Compound, Space group, System, measured, Method, Remark, Result
Hf3WC4, "Pm-3m, cubic", -, -, HSEsol, -, electronic DOS in a window of about ±0.2 eV centered on the Fermi energy 0.216 states/eV per atom
Ti2AlC, "R-3m, rhombohedral", -, -, r2SCAN+SOC, -, electronic DOS in a window of about ±0.2 eV centered on the Fermi energy 0.326 states/eV per atom; mean magnitude of the group velocity on the Fermi surface 4.527 10⁵ m/s
LaScSe2, "R3m, rhombohedral", -, -, HSE06, -, electronic DOS in a window of about ±0.2 eV centered on the Fermi energy 0.246 states/eV per atom; mean magnitude of the group velocity on the Fermi surface 3.386 10⁵ m/s
SrMgAgSn2, "I-4m2, tetragonal", +1.5% [001] uniaxial strain, -, WC, -, electronic DOS in a window of about ±0.2 eV centered on the Fermi energy 0.231 states/eV per atom
La2AlSi2, "Immm, orthorhombic", -, -, PBEsol, -, electronic DOS in a window of about ±0.2 eV centered on the Fermi energy 0.774 states/eV per atom; G_H 48.29 GPa; VRH Young's modulus 119.5 GPa; orientationally averaged unscreened plasma frequency 3.608 eV; ρ_0λ averaged over transport directions 15.40 10⁻¹⁶ Ω m²; Poisson's ratio (Voigt–Reuss–Hill average) 0.238
SrAl2, P6/mmm, -, -, PBEsol, -, electronic DOS in a window of about ±0.2 eV centered on the Fermi energy 0.532 states/eV per atom; mean magnitude of the group velocity on the Fermi surface 6.288 10⁵ m/s; orientationally averaged unscreened plasma frequency 4.936 eV; ab-plane unscreened plasma frequency 4.183 eV; unscreened plasma frequency along c 6.173 eV; ρ_0λ averaged over transport directions 13.80 10⁻¹⁶ Ω m²
Fe3Al2Sn, "P-3m1, trigonal", -, -, r²SCAN, -, electronic DOS in a window of about ±0.2 eV centered on the Fermi energy 0.601 states/eV per atom; spin polarisation of the electronic states near the Fermi level -54.22 %; max. atomic spin moment m_s 2.368 μB
Ba2P, I41/amd, on the lattice of Sr2P, -, GAM, -, electronic DOS in a window of about ±0.2 eV centered on the Fermi energy 0.655 states/eV per atom
TaPt2, Cmcm, +4.5% shear strain between [001] and [100], -, HSE06, -, electronic DOS in a window of about ±0.2 eV centered on the Fermi energy 0.280 states/eV per atom; E(ε) − E(0) 11.34 meV atom⁻¹; shear stress σ_s 4.936 GPa
NiSi, Immm, -, -, WC, -, electronic DOS in a window of about ±0.2 eV centered on the Fermi energy 0.511 states/eV per atom; mean magnitude of the group velocity on the Fermi surface 4.373 10⁵ m/s
NiAl, "P213, cubic", -, -, LDA, -, electronic DOS in a window of about ±0.2 eV centered on the Fermi energy 0.337 states/eV per atom
In2NAs, P3m1, +3% biaxial strain in the (10-10) plane, -, LDA, -, "electronic DOS in a window of about ±0.2 eV centered on the Fermi energy 0.203 states/eV per atom; E(ε) − E(0) 15.18 meV atom⁻¹; average in-plane normal stress (+ tensile, − compressive) 3.723 GPa"
Cu2HfP2, "P-3m1, trigonal", at a pressure of 2 GPa, -, PBEsol, -, electronic DOS in a window of about ±0.2 eV centered on the Fermi energy 0.129 states/eV per atom
InB3P4, "P-4m2, tetragonal", -, -, PBEsol, -, electronic DOS in a window of about ±0.2 eV centered on the Fermi energy 0.102 states/eV per atom; G_H 82.14 GPa; VRH Young's modulus 203.6 GPa; second-order elastic constant C11 234.3 GPa; second-order elastic constant C12 66.01 GPa; second-order elastic constant C13 78.94 GPa
Ba2MgCu, "R3m, rhombohedral", in the unit cell of Ba2MgPd, -, SG4, -, electronic DOS in a window of about ±0.2 eV centered on the Fermi energy 0.866 states/eV per atom; mean magnitude of the group velocity on the Fermi surface 3.656 10⁵ m/s
Rh, "R-3m, rhombohedral", -, "Rh (Fm-3m): plasma energy = 5.19 eV (from infrared Drude fit, optical), plasma energy = 4.16 eV (from infrared Drude fit, optical), product of resistivity and mean free path = 4.5 10⁻¹⁶ Ω m² (film, by Fuchs' model, Fuchs-Sondheimer fit of resistivity against thickness)", PBEsol, -, electronic DOS in a window of about ±0.2 eV centered on the Fermi energy 1.478 states/eV per atom; mean magnitude of the group velocity on the Fermi surface 4.106 10⁵ m/s; orientationally averaged unscreened plasma frequency 8.092 eV; ab-plane unscreened plasma frequency 8.206 eV; unscreened plasma frequency along c 7.860 eV; ρ_0λ averaged over transport directions 4.095 10⁻¹⁶ Ω m²
W3Ru, "Immm, orthorhombic", -, -, r2SCAN+rVV10, -, electronic DOS in a window of about ±0.2 eV centered on the Fermi energy 0.771 states/eV per atom; mean magnitude of the group velocity on the Fermi surface 4.378 10⁵ m/s
TiMo3CN3, "P3m1, trigonal", -, -, r²SCAN, "doubtful: the average over energy may be far from the value at the Fermi level itself, and can even change the other way", electronic DOS in a window of about ±0.2 eV centered on the Fermi energy 0.410 states/eV per atom
HfPt2Se4Te2, P-3m1, on the lattice of TiPt2Se4Te2, -, optB88-vdW, doubtful, electronic DOS in a window of about ±0.2 eV centered on the Fermi energy 0.301 states/eV per atom
Sr2Li3Al4Si, P-4m2, on the lattice of Sr2Zn3Al4Si, -, r2SCAN+rVV10, -, electronic DOS in a window of about ±0.2 eV centered on the Fermi energy 0.402 states/eV per atom
WHfS3Se, "P3m1, trigonal", -, -, r2SCAN+rVV10, -, electronic DOS in a window of about ±0.2 eV centered on the Fermi energy 0.241 states/eV per atom
NiPd4Al5, "P4/mmm, tetragonal", -, -, LDA, -, electronic DOS in a window of about ±0.2 eV centered on the Fermi energy 0.331 states/eV per atom
Mg2WRh3, "P4/mmm, tetragonal", -, -, WC, -, electronic DOS in a window of about ±0.2 eV centered on the Fermi energy 0.628 states/eV per atom
Ir4Ga3Zn, "P4/mmm, tetragonal", -, -, PBEsol, -, electronic DOS in a window of about ±0.2 eV centered on the Fermi energy 0.186 states/eV per atom; G_H 95.41 GPa; VRH Young's modulus 253.3 GPa; second-order elastic constant C11 369.3 GPa; second-order elastic constant C12 182.9 GPa; second-order elastic constant C13 183.7 GPa